At the r2SCAN level, the neutral palladium vacancy (V_Pd) in AgPdPt2Mg4 [R-3m] (32-atom simulation cell) shows an average outward displacement of the defect's nearest neighbors of -0.056 Å and a greatest distance moved by any host atom of 0.084 Å.
According to sX-LDA, Pt substituting for Ir (site 2 of 2) in Mg3IrO6 [R-3] (1 in 4) (remark: not the ground state; doubtful) has a calculated largest Eg near the Fermi energy of 0.605 eV, a calculated energy of the lowest unoccupied state relative to the highest occupied state of 0.386 eV, a net μ_spin per cell of 3.002 Bohr magnetons and a largest atomic spin magnetic moment of 1.892 Bohr magnetons.
At the SCAN+rVV10 level, zirconium(IV) molybdate [P-3m1] (remark: doubtful: it relaxed to a cell whose proportions differ from the given one's by over 8%) shows a calculated band gap of 3.56 eV.
At the HSE06 level, Mg2Cu3Ge [P63/mmc] shows an electronic DOS in a window of about ±0.4 eV centered on the Fermi energy of 0.165 states/eV per atom.
Measurements on EuRbAsS3 (P21/c) find a = 9.079, b = 8.367, c = 8.675 Å (single crystal, 100 K, single-crystal X-ray diffraction, on the paper's own axes). According to PBEsol, EuRbAsS3 [P21/c] has a unit-cell edge length a of 9.045 Å, a unit-cell parameter b of 8.107 Å and a c of 8.623 Å.
At the r2SCAN level, Ta3Hf2(001) surface [C2/m] (11.6 Å thick) shows an electronic DOS in a window of about ±0.2 eV centered on the Fermi energy of 1.145 states/eV per atom.
According to SevenNet-0 (machine-learned potential), the neutral silicon vacancy (V_Si) (site 2 of 4) in Si2CGe [Pmc21] (32-atom simulation cell, with respect to the elemental phases) (remark: doubtful: it relaxed to a cell whose proportions differ from the given one's by over 8%) has a defect formation enthalpy ΔHf of 1.61 eV.
At the r2SCAN level, MgGa12 [Im-3] shows a ΔHf of 0.07 eV atom⁻¹.
At the rev-vdW-DF2 level, a neutral Cu interstitial in CaCu2Ge [P63/mmc] (32-atom cell, from the pure elements) (remark: doubtful: it includes the strain energy of another functional's geometry) shows a defect formation enthalpy ΔHf of 0.21 eV.
According to r2SCAN, Y3Ge2(101) surface [P4/mbm] (3.7 Å thick) has a γ_surf of 1.44 J/m².
According to RPA@r²SCAN, ordered Ta0.25Nb0.75Ru [I4/mmm] (remark: doubtful: the cell and its end members may not have kept one structure) has a ΔH_mix relative to TaRu (P4/mmm) and NbRu (P4/mmm) of -29.78 meV atom⁻¹.
At the PBEsol level, Al2Cu2Ca [P4/nmm] (remark: doubtful) shows an electronic DOS in a window of about ±0.2 eV centered on the Fermi energy of 0.443 states/eV per atom.
According to r2SCAN, Sn8Pt5Pd [P2/m] has a calculated band gap of 0.00 eV.
According to r2SCAN, vanadium at the lead position (site 1 of 2) in trilead tetraoxide [Pbam] (sublattice concentration 1/12) (remark: doubtful) has a net μ_spin per cell of 0.500 Bohr magnetons and a largest atomic spin magnetic moment of 0.268 Bohr magnetons.
At the EAM (force field) level, Ag4Au [I4/mmm] shows a K0 of 110 GPa.
At the PBEsol level, Ag8Cr [I4/mmm] shows a K0 of 117 GPa.
According to r2SCAN, Hf substituting for In (10-fold site) in tetragonal InTe [I4/mcm] (1 in 16) (remark: doubtful: the cell's symmetry or starting geometry may have kept it from a lower structure) has an avg. dopant–NN distance (10 neighbors) of 3.323 Å and a ΔV/V (per-atom volumes) of -5.436 %.
At the PBEsol level, Rh substituting for Pd in delafossite PdCoO2 [R-3m] (1 in 7) shows an energy of substitution of 0.24 eV.
According to r2SCAN, Al2Ag3Sr [P6/mmm] has an electronic DOS in a window of about ±0.4 eV centered on the Fermi energy of 0.446 states/eV per atom.
At the HSE06 level, InMgBr3(010) surface [Pnma] (3.9 Å thick) shows a calculated Eg^dir of 4.332 eV.
According to HSE06, PtCs4O4(010) surface [C2/m] (13.2 Å thick) (remark: doubtful) has a calculated band gap of 0.35 eV.
At the HSE06 level, SnGa6(101) surface [P4/nbm] (4.7 Å thick) shows a workfunction of 4.25 eV.
At the r2SCAN level, CaCu3Si4O12 [Im-3] (remark: doubtful) shows an electron band mass of 7.84 m_0.
At the r2SCAN level, Cu5AuPt6(010) surface [Immm] (10.9 Å thick) shows an electronic DOS in a window of about ±0.2 eV centered on the Fermi energy of 0.913 states/eV per atom.
According to GW (G₀W₀@PBE), Sn2HfBa3O9 [P-3m1] has a calculated largest Eg near the Fermi energy of 4.131 eV and a calculated energy of the lowest unoccupied state relative to the highest occupied state of 4.131 eV.
According to r²SCAN+D3(BJ), bromine at the tellurium position (Br_Te) (next to 3 Al) in AlGa3TeSe3 [P3m1] (sublattice concentration 1/6) has a unit-cell edge length a of 3.818 Å, a c of 32.72 Å, an avg. dopant–NN distance (3 neighbors) of 2.603 Å and a ΔV/V (per-atom volumes) of -1.129 %.
In the lab, undoped AgAlO2 (3-layer polytype, R-3m) shows a band gap of 3.2 eV (powder, diffuse reflectance). At the DSH level, vanadium at the silver position in delafossite silver aluminium oxide [R-3m] (sublattice concentration 1/7) (remark: doubtful) shows a calculated largest Eg near the Fermi energy of 1.211 eV.
At the r2SCAN level, a neutral Sr vacancy (site 2 of 2) in Sr3TaTi2O9 [P-3m1] (30-atom cell) shows an electronic DOS in a window of about ±0.4 eV centered on the Fermi energy of 0.000 states/eV per atom.
At the r²SCAN+SOC level, the neutral strontium vacancy (V_Sr) in Rh4SrP3 [P4/mmm] (32-atom simulation cell, with respect to the elemental phases) (remark: doubtful: it includes the strain energy of another functional's geometry) shows a defect formation enthalpy ΔHf of 3.26 eV.
According to optPBE-vdW, the (110) surface of Ta2MoN3 [Pmc21] (8.2 Å film) has a workfunction of 4.09 eV.
At the PBEsol level, gallium at the aluminum position (Ga_Al) in AlCo3Y2Ge4 [P-4m2] (sublattice concentration 1/4) shows an energy of substitution of 0.28 eV.
At the WC level, Al3NiMn2(110) surface [P4/mmm] (3.9 Å thick) (remark: doubtful: it includes the strain energy of another functional's geometry) shows a γ_surf of 2.14 J/m².